First-principles data

[an optimally tuned hybrid with spin-orbit coupling] beta-CdP2 in P43212: calculated band gap = 2.20 eV [experiment: band gap = 2.02 eV (single crystal, 293 K)]
[r2SCAN meta-GGA] Zn8Ga4TaSb3N16 in No. 81: volume = 12.4 Å³ per atom
[r2SCAN meta-GGA] Zr6TlAl6C9Sb2 in No. 164: density = 5.98 g/cm³, energy above competing phases = 31 meV/atom, cohesive energy = 6.08 eV/atom, states at Fermi level = 0.21 per eV per atom
[HSE06 hybrid DFT] NaBaMnAlS4 in No. 82, elements: metals: energy of the cheapest swap of two unlike atoms = 0.79 eV
[r2SCAN meta-GGA] B-site ordered inverse spinel nickel ferrite(001) slab in No. 91 (remark: may be polar): surface energy = 1.55 J/m²
[r2SCAN meta-GGA] MnFe5Al2(211) slab in No. 115: surface energy = 1.84 J/m²
[r2SCAN+rVV10] Cs2Ge2SiO7(1-10) slab in No. 2: surface energy = 0.37 J/m²
[PBE0] KBaVO4 in Pnma: formation energy = -2.75 eV per atom